Task: estimate the PBE0@PBE result for BC2N (P2221) (at a (010) biaxial strain of -0.8%).
Answer: theoretical largest Eg near the Fermi energy 4.070 eV and theoretical gap between the highest occupied and lowest unoccupied levels 4.070 eV
Experimentally, unstrained BC2N (phase not stated) has a band gap of 2.0 eV.

Task: estimate the PBE result for YAgIn (I4mm).
Answer: a-axis length 3.489 Å, cell length c 11.60 Å, D_calc 7.332 g/cm³, average nearest-neighbor distance ⟨dNN⟩ 3.034 Å and minimum nearest-neighbour distance 2.978 Å

Q: What does PBE give for In2AlP2Sb (I4mm)?
A: The a-axis length is 3.708 Å and the cell length c is 20.67 Å.

Task: estimate the r2SCAN result for a (11-20)-oriented MgCdS2 surface (R3m) (8.1 Å slab).
Answer: average nearest-neighbor distance ⟨dNN⟩ 2.418 Å, slab thickness d between the centres of the outermost atoms 6.615 Å and minimum nearest-neighbour distance 2.368 Å

Task: estimate the PBE0 result for a neutral V_Fe center in iron diarsenide (Pnnm) (periodic cell with 24 atoms).
Answer: theoretical largest Eg near the Fermi energy 0.682 eV and theoretical gap between the highest occupied and lowest unoccupied levels 0.682 eV
Measurements on undoped FeAs2 (marcasite, Pnnm) find a band gap of 0.2 eV (single crystal, electrical resistivity).

Task: estimate the r2SCAN+D3(BJ) result for BaSrHf2O6 (Amm2) (remark: doubtful).
Answer: ΘD (elastic) 496.8 K

Q: What does PBEsol give for PtNiGeSi (P21/m)?
A: The average DOS within approximately ±0.2 eV of the Fermi level is 0.364 states/eV per atom.

Q: What does AM05 give for Al6CoNi2 (P-31m) (remark: doubtful: it includes the strain energy of another functional's geometry)?
A: The energy of mixing ΔE_mix (reference states: Al2Ni and Al2Co, both in space group P-3m1) is 8.878 meV/atom.

Q: What does PBE give for the (110) surface of Fe2PtPd (Pmmm) (6.5 Å film)?
A: The vacuum work function is 4.82 eV.

Task: estimate the r2SCAN result for wurtzite MgO (P63mc).
Answer: cell volume per atom 11.7 Å3/atom
When MgO (Fm-3m) is measured, the volume is 9.33 Å³/atom (diffraction).

Task: estimate the PBEsol result for the (11-20) surface of Si3CGe2 (P3m1) (5.4 Å film).
Answer: vacuum work function 4.86 eV

Task: estimate the PW91 result for a (100)-oriented HInO2 surface (Pmn21) (10.0 Å slab).
Answer: EA 4.75 eV

Q: What does PBEsol give for Mg7ZnS6SeTe (Cm)?
A: The cell volume per atom is 23.7 Å3/atom.

Q: What does PBE0@PBE give for the (100) surface of MgZnF4 (Cmmm) (6.7 Å film)?
A: The EA is 3.98 eV.

Q: What does PBE give for the (110) surface of SnGe (F-43m) (11.0 Å film, hydrogen-capped)?
A: The distance between the slab's top and bottom atomic planes, not counting H is 8.673 Å and the d_min (non-H atoms only) is 2.657 Å.

Task: estimate the PBEsol result for a neutral V_Hf center in hafnium germanate (Cmmm) (biaxially strained by -0.8% in the (010) plane (ordered-cell indices), supercell of 24 atoms).
Answer: mean radial displacement of the defect's first coordination shell (positive outward) 0.061 Å and max. displacement of host atoms 0.218 Å

Task: estimate the PBEsol result for Ba2CdAs2 (Cmc21).
Answer: E_form -0.97 eV atom⁻¹

Q: What does PBEsol give for the (100) surface of In2GaAs3 (I-4m2) (8.4 Å film)?
A: The EA is 4.05 eV.

Task: estimate the PBEsol result for O substituting for N (site 6 of 8) in GeSi5N8 (Pm) (1 in 24) (remark: doubtful).
Answer: net spin magnetisation per cell 0.424 Bohr magnetons and largest single-site spin moment (m_max) 0.035 Bohr magnetons

Q: What does PBE+rVV10L give for a neutral Cs-on-Rb antisite in Cs3RbCl4 (Cmmm) (32-atom cell, from the pure elements) (remark: doubtful: it includes the strain energy of another functional's geometry)?
A: The ΔEf is -0.17 eV.

Q: What does LDA give for ZrTa5C6 (P-3m1)?
A: The average DOS within approximately ±0.4 eV of the Fermi level is 0.295 states/eV per atom.

Q: What does PBE give for a neutral V_N center (site 5 of 8) in ScB7N8 (Cm) (48-atom host supercell, chemical potentials taken from the elemental phases) (remark: doubtful: it includes the strain energy of another functional's geometry)?
A: The ΔEf is 5.33 eV.

Q: What does WC give for a (10-10)-oriented ZrTa2C3 surface (P-3m1) (11.0 Å slab)?
A: The average DOS within approximately ±0.2 eV of the Fermi level is 0.278 states/eV per atom.

Q: What does PBEsol give for a (101)-oriented Y2BiO2 surface (I4/mmm) (7.4 Å slab)?
A: The average nearest-neighbor distance ⟨dNN⟩ is 2.365 Å, the slab thickness d between the centres of the outermost atoms is 5.844 Å and the minimum nearest-neighbour distance is 2.088 Å.

Q: What does r2SCAN give for a Se_P center in niobium monophosphide (I41md) (10% Se doping)?
A: The a-axis length is 3.350 Å, the cell length c is 11.47 Å, the mean dopant–neighbour distance over the 6 closest atoms is 2.598 Å and the relative change in mean atomic volume is 1.005 %.

Q: What does HSE06 give for a (001)-oriented epsilon-iron monosilicide surface (P213) (4.4 Å slab)?
A: The theoretical bandgap energy is 0.00 eV.
Experiment gives bulk FeSi (P213) a band gap of 0.06 eV (electrical transport).

Q: What does PBEsol give for a (001)-oriented C49 zirconium disilicide surface (3.7 Å slab)?
A: The surface energy per unit area is 1.81 J m-2.

Q: What does LAK give for a N_C center in MAX-phase Ta2GaC (1 of 8 replaced)?
A: The average DOS within approximately ±0.4 eV of the Fermi level is 0.329 states/eV per atom.

Q: What does SevenNet-l3i5 (machine-learned potential) give for MgZnCdO3 (Cm)?
A: The E_form is -1.66 eV atom⁻¹.

Q: What does r2SCAN give for P substituting for Ge in Si2CGe (Pmc21) (25% P)?
A: The average DOS within approximately ±0.4 eV of the Fermi level is 0.162 states/eV per atom.

Q: What does RPBE give for ZrCo6Si6 (P6/mmm) (remark: doubtful: the average over energy may be far from the value at the Fermi level itself, and can even change the other way)?
A: The average DOS within approximately ±0.4 eV of the Fermi level is 0.593 states/eV per atom.

Task: estimate the PBE result for FeNi2 (I4/mmm).
Answer: bulk modulus B 190 GPa